DFT results

1. Cd₂HgSSe₂ (space group Imm2): PET-OMat-S (machine-learned potential) min. optical phonon freq. at Γ (imag. as negative) 28.34 cm^-1
2. Ni₄Co₄Si₃Ge (space group Pm), uniaxial strain ε = -2% along [010]: PET-OMat-S (machine-learned potential) ΔE vs. the undeformed cell 2.811 meV per atom, σ (uniaxial, tension positive) -4.163 GPa
3. Ti₂NiMnO₆ (space group R3), +2.25% shear, axes [112̄0] and [0001]: GGA-PBE net magnetic moment μ 0.3 μ_B/atom
4. ZrTiO4 (space group P21/c): r²SCAN atomic volume 12 Å3/atom
5. NbBiLi₂O₆ (space group R3): CHGNet 0.3.0 (machine-learned potential) (remark: without LO-TO splitting) ω_max(Γ) 733 cm^-1
6. Ni2In-type SnMn₂ (space group P6₃/mmc), uniaxial strain ε = +0.5% along [11̄00]: GGA-PBE strain averaged over the two transverse directions -0.155 %
7. AlB₅N₆ (space group Amm2), at p = 3 GPa: rev-vdW-DF2 (remark: doubtful) directional harmonic mean hole mass ⟨1/mh*⟩⁻¹ 1.138 m0
8. Al₂GaYN₄ (space group P4̄2m), +5.4% shear, axes [110] and [001]: TPSS calculated energy band gap 1.8 eV
9. silver copper sulfide (space group Cmcm): GGA-PBEsol lattice parameter a 3.899 Å, cell parameter along the b axis 6.715 Å, lattice parameter c 8.050 Å, D_calc 6.412 g/cm^3, average nearest-neighbour interatomic distance 2.297 Å, minimum first-shell distance around Cu 2.239 Å [expt.: a = 4.06, b = 6.66, c = 7.99 Å (diffraction, on the paper's own axes), density = 6.194 g/cm³ (stromeyerite, X-ray density)]
10. BeLiP (space group P4/nmm): WC bulk modulus 66 GPa
11. Mn3Co2Ni (space group P4/mmm): PW91 near-Fermi-level density of states (DOS, window half-width ≈ 0.2 eV) 0.785 states/eV per atom, spin polarisation in the vicinity of the Fermi level 59.54 %, max. atomic spin moment ms 3.223 μB
12. rock-salt SnSb (space group Fm-3m): GGA-PBEsol atomic volume 28 Å3/atom [expt.: volume = 28.79 Å³/atom (diffraction)]
13. SnSiO₄ (space group Cmmm): HSE calculated energy band gap 4.3 eV
14. half-Heusler lithium zinc phosphide, (001) biaxial strain, ε = +2%: GGA-PBE directional harmonic mean hole mass ⟨1/mh*⟩⁻¹ 0.207 m0
15. sodium hydride (space group Fm3̄m), uniaxial strain ε = -2.4% along [001]: HSE06@PBE calculated minimum direct band gap 5.852 eV
16. Ti₃HfO₈ (space group P2/m), under biaxial strain of -1.5% in the (100) plane, other dimensions fixed: GFN1-xTB (tight binding) electron effective mass m* 1.34 m0